[RS-DDH] scheelite-type barium tungstate in I4₁/a: computed maximum gap around the Fermi energy = 7.571 eV, computed HOMO-LUMO gap = 7.571 eV
[DFT-HSE06] AgHgSBr in Pmma: computed maximum gap around the Fermi energy = 2.467 eV, computed HOMO-LUMO gap = 2.467 eV
[ωB97X] Br4 Cl2 Ni1 Rb2 in I4/mmm: computed maximum gap around the Fermi energy = 5.042 eV, computed HOMO-LUMO gap = 5.042 eV
[DFT-HSE06] F2 Ni1 S6 in C2/m, Pd at the Ni position (Pd_Ni), 1 out of 4 (remark: not the ground state; doubtful: the moment doesn't fit the electron count, so bands are partly filled on this k-mesh): computed maximum gap around the Fermi energy = 0.952 eV, computed HOMO-LUMO gap = 0.000 eV, total spin moment per cell = 5.003 Bohr magnetons, largest on-site spin moment = 1.709 Bohr magnetons
[DFT (LDA)] Br1 Cl1 Zr1, Se at the Cl position (Se_Cl) in a sheet, Se doping level: 25%: computed maximum gap around the Fermi energy = 0.269 eV, computed HOMO-LUMO gap = 0.000 eV
[DFT-HSE06] Al2 Ga5 P4 Sb3 in Cm, neutral Al antisite on the Ga site (Al_Ga) (site 4 of 5), supercell size: 42 atoms: computed maximum gap around the Fermi energy = 0.274 eV, computed HOMO-LUMO gap = 0.274 eV
[r²SCAN+D3(BJ)-ATM] C6 Hf1 Si2 Ti3 in P3m1, Ta at the Hf position (Ta_Hf), 1 out of 4: computed maximum gap around the Fermi energy = 0.869 eV, computed HOMO-LUMO gap = 0.000 eV
[DFT-PBEsol] Mg1 Pb3 S3 Se1 in R3m, neutral Mg antisite on the Pb site (Mg_Pb) (site 1 of 3), supercell size: 32 atoms: computed maximum gap around the Fermi energy = 0.434 eV, computed HOMO-LUMO gap = 0.434 eV
[DFT-HSE06] Ge1 O10 Si4 in F222, neutral Si vacancy defect (Vac_Si), supercell size: 30 atoms: computed maximum gap around the Fermi energy = 5.761 eV, computed HOMO-LUMO gap = 5.761 eV
[M05] Al3 Ga1 P3 Sb1 in P3m1: computed maximum gap around the Fermi energy = 1.102 eV, computed HOMO-LUMO gap = 1.102 eV
[optB86b-vdW] KSn₂Se₄ (potassium tin selenide) in P1, Te at the Se position (Te_Se) (site 2 of 5), 1 out of 16: computed maximum gap around the Fermi energy = 1.178 eV, computed HOMO-LUMO gap = 1.178 eV
[DFT-r2SCAN] Al2 As1 Sb1 in Pm, neutral Al vacancy defect (Vac_Al) (site 3 of 6), supercell size: 24 atoms (remark: doubtful): computed maximum gap around the Fermi energy = 0.544 eV
[DFT-HSE06] LaScGeO5 in C2/c, S substituting for O (site 1 of 3), 3.33% S: computed maximum gap around the Fermi energy = 3.953 eV, computed HOMO-LUMO gap = 3.953 eV
[DFT-r2SCAN] calcium metavanadate in C2/m: computed maximum gap around the Fermi energy = 3.203 eV, computed HOMO-LUMO gap = 3.203 eV
[r²SCAN+SOC] Ge2 Hf1 N8 Si3 in C2/m, neutral Ge antisite on the Si site (Ge_Si) (4-fold site), supercell size: 56 atoms (remark: doubtful: the cell isn't fully relaxed): computed maximum gap around the Fermi energy = 1.784 eV, computed HOMO-LUMO gap = 1.784 eV
[SCAN+rVV10] MgCd3Te4 in P-43m, Au substituting for Cd, 1 in 12: computed maximum gap around the Fermi energy = 0.979 eV, computed HOMO-LUMO gap = 0.000 eV
[HISS] HfSn3O8 in Immm: computed maximum gap around the Fermi energy = 4.638 eV, computed HOMO-LUMO gap = 4.638 eV
[DD-RSH-CAM] BaSrSe2O8 in R-3, N substituting for O (4-fold site), 3.12% N (remark: doubtful): computed maximum gap around the Fermi energy = 5.684 eV
[DFT-PBEsol] Rb₄AuBr₃ (rubidium gold bromide) in Cmmm: computed maximum gap around the Fermi energy = 3.400 eV, computed HOMO-LUMO gap = 3.400 eV
[SOGGA11] Li-La-Pt-Sn compound LiLaPtSn in F4̄3m: computed maximum gap around the Fermi energy = 0.950 eV, computed HOMO-LUMO gap = 0.950 eV
[DFT-HSE06] Na₂TaBiO₆ (sodium tantalum bismuth oxide) in R3: computed maximum gap around the Fermi energy = 2.747 eV, computed HOMO-LUMO gap = 2.747 eV
[B1WC] wurtzite-stannite MgCu₂SiS₄: computed maximum gap around the Fermi energy = 2.957 eV, computed HOMO-LUMO gap = 2.957 eV; vs measured: band gap = 3.2 eV (powder, UV/Vis/NIR diffuse reflectance)
[DFT-HSE06] hexagonal gallium sesquisulfide, Ti at the Ga position (Ti_Ga) (site 1 of 2), 1 out of 12: computed maximum gap around the Fermi energy = 2.348 eV, computed HOMO-LUMO gap = 2.348 eV, total spin moment per cell = 1 Bohr magnetons, largest on-site spin moment = 0.831 Bohr magnetons; vs measured: undoped Ga2S3 (α): band gap = 3.42 eV (77 K, transmission and reflectivity)
[HISS] Na2CS3 in C2/c, neutral C vacancy, 36-atom cell: computed maximum gap around the Fermi energy = 2.417 eV, computed HOMO-LUMO gap = 2.417 eV
[DFT-r2SCAN] Al5 As4 In1 P2 in P1, neutral Al antisite on the As site (Al_As) (site 1 of 4), supercell size: 24 atoms (remark: doubtful: the moment doesn't fit the electron count, so bands are partly filled on this k-mesh): computed maximum gap around the Fermi energy = 0.534 eV, computed HOMO-LUMO gap = 0.000 eV
[DD-r²SCANH] Ca2AsI in R-3m, neutral I interstitial, 28-atom cell (remark: doubtful): computed maximum gap around the Fermi energy = 1.649 eV
[DFT-HSE06] Al2 As2 Ga5 Sb5 in P1: computed maximum gap around the Fermi energy = 0.824 eV, computed HOMO-LUMO gap = 0.824 eV
[DFT-PBEsol] Sn2Ge2S3Se5, Ga substituting for Ge (next to 2 S and 4 Se) in a sheet, 1 in 4: computed maximum gap around the Fermi energy = 0.351 eV, computed HOMO-LUMO gap = 0.000 eV
[DFT-HSE06] CsLi₂BaBr₅ (cesium lithium barium bromide) in P4/mmm, Rb at the Ba position (Rb_Ba), 1 out of 4: computed maximum gap around the Fermi energy = 5.358 eV, computed HOMO-LUMO gap = 0.000 eV
[DFT (LDA)] CdHgZn₆Te₈ (cadmium mercury zinc telluride) in Cm, neutral Zn vacancy defect (Vac_Zn) (site 6 of 6), supercell size: 32 atoms: computed maximum gap around the Fermi energy = 0.716 eV, computed HOMO-LUMO gap = 0.000 eV
[DFT-HSE06] Al2 As3 Ga2 P1 in Pmm2, neutral As vacancy defect (Vac_As) (site 2 of 2), supercell size: 32 atoms (remark: doubtful: a missing or small moment may come from starting with too little spin, or none): computed maximum gap around the Fermi energy = 1.233 eV, total spin moment per cell = 0.000 Bohr magnetons, largest on-site spin moment = 0.000 Bohr magnetons
[M06-SX] Be3 Se1 Te5 Zn3 in P3m1, B at the Be position (B_Be) (site 1 of 3), 1 out of 9: computed maximum gap around the Fermi energy = 1.227 eV, computed HOMO-LUMO gap = 0.000 eV, total spin moment per cell = 1 Bohr magnetons, largest on-site spin moment = 0.165 Bohr magnetons